First-principles data

Q: What does PET-OMat-S (machine-learned potential) give for AgPS in No. 62 (remark: without LO-TO splitting)?
A: The highest zone-center phonon is 496 cm-1.

Q: What does r²SCAN give for NaRuO<sub>3</sub> in No. 167 (remark: not the ground state)?
A: The density of states within about 0.4 eV of the Fermi level is 0.401 states/eV per atom, the spin polarisation near the Fermi level is 44.11 % and the largest spin moment on one atom is 1.492 μB.

Task: estimate the PET-OMat-S (machine-learned potential) result for Cr<sub>2</sub>Pd<sub>3</sub>Ir<sub>3</sub> in No. 69 (remark: without LO-TO splitting).
Answer: highest zone-center phonon 251 cm-1

Task: estimate the SCAN+rVV10 result for CaAgZnSi<sub>2</sub> in No. 5 (remark: doubtful: it includes the strain energy of another functional's geometry).
Answer: formation energy -0.33 eV/atom

Q: What does r²SCAN give for BaCa2Zn2MgCd in R3m?
A: The density is 3.734 g/cm³, the mean distance to the nearest neighbour is 3.027 Å, the lattice constant a is 4.817 Å, the lattice constant c is 32.20 Å and the mean distance from the Mg site to its 3 nearest neighbours is 2.783 Å.

Q: What does rVV10 give for C<sub>4</sub>H<sub>10</sub>Br<sub>2</sub>CuN<sub>10</sub> in No. 2?
A: The volume is 10.8 Å³/atom.
In experiments on it, the volume is 11.06 Å³/atom (295 K, diffraction).

Task: estimate the PET-OMat-S (machine-learned potential) result for NaLi<sub>2</sub>AcP<sub>2</sub> in No. 164.
Answer: bulk modulus 49 GPa

Task: estimate the PBEsol+U result for SmMn<sub>2</sub>Ge<sub>2</sub> in No. 139.
Answer: density of states within about 0.2 eV of the Fermi level 0.700 states/eV per atom, spin polarisation near the Fermi level -13.40 % and largest spin moment on one atom 4.975 μB

Q: What does HSE06 give for Pb<sub>5</sub>SnSe<sub>6</sub> in No. 164 (uniaxial [0001] strain of +1%)?
A: The theoretical band gap is 0.53 eV.

Task: estimate the PBEsol result for SrBiFeZrO<sub>6</sub> in No. 146 (remark: not the ground state; doubtful).
Answer: hole mass (harmonic mean over directions) 1.817 m_e

Q: What does GAM give for AgNi<sub>2</sub>IO<sub>6</sub> in No. 146 ((0001) plane strained biaxially by +2%, remaining dimensions unchanged) (remark: not the ground state)?
A: The largest spin moment on one atom is 1.550 μB.

Task: estimate the optPBE-vdW result for Ba4BiO6 in R-3c (+2.4% biaxial strain in the (10-10) plane).
Answer: density of states within about 0.4 eV of the Fermi level 0.235 states/eV per atom

Task: estimate the r²SCAN result for Pt<sub>3</sub>In in No. 139.
Answer: bulk modulus 214 GPa

Task: estimate the HISS result for SrFeRhAs<sub>2</sub> in No. 5.
Answer: theoretical band gap 0.00 eV

Task: estimate the BEEF-vdW result for Pt5NiAu4 in P4/mmm.
Answer: magnetic moment 0.16 μB/atom

Task: estimate the SCAN+rVV10 result for Bi<sub>8</sub>Te<sub>3</sub> in No. 166 (-3% strain along [0001], no Poisson relaxation).
Answer: energy relative to the unstrained cell 5.112 meV/atom and uniaxial stress, positive in tension -1.707 GPa

Q: What does r²SCAN give for half-Heusler UPtSn?
A: The magnetic moment is 0.67 μB/atom.

Q: What does vdW-DF3-opt1 give for WPdSi in No. 62?
A: The formation energy is -0.19 eV/atom.

Q: What does PBEsol give for Hg<sub>3</sub>BeSTe<sub>3</sub> in No. 160?
A: The formation energy is -0.13 eV/atom.

Q: What does MACE-MPA-0 (machine-learned potential) give for Ta<sub>2</sub>Ni<sub>2</sub>Al in No. 127?
A: The shear modulus (Hill average) is 62.69 GPa, the Young's modulus (Hill average) is 169.4 GPa, the elastic constant C11 is 249.4 GPa, the elastic constant C12 is 133.8 GPa, the elastic constant C13 is 177.6 GPa and the elastic constant C33 is 241.7 GPa.

Q: What does CAM-B3LYP give for Mg2HgS2Te in Cm?
A: The theoretical smallest direct gap is 4.622 eV.

Q: What does HISS give for Ca<sub>8</sub>Pd in No. 225 (remark: doubtful)?
A: The density of states within about 0.2 eV of the Fermi level is 0.693 states/eV per atom, the Poisson's ratio (Hill average) is 0.266, the longitudinal speed of sound in a polycrystal is 4.116 km/s, the transverse speed of sound in a polycrystal is 2.325 km/s and the elastic Debye temperature is 222.8 K.

Task: estimate the B3PW91 result for ordered In<sub>0.6</sub>Al<sub>0.4</sub>P<sub>0.4</sub>Sb<sub>0.6</sub> in No. 160.
Answer: theoretical band gap 0.65 eV

Q: What does PET-OMAD-S (machine-learned potential) give for Au<sub>3</sub>Ag<sub>7</sub> in No. 12 (remark: without LO-TO splitting)?
A: The highest zone-center phonon is 167 cm-1.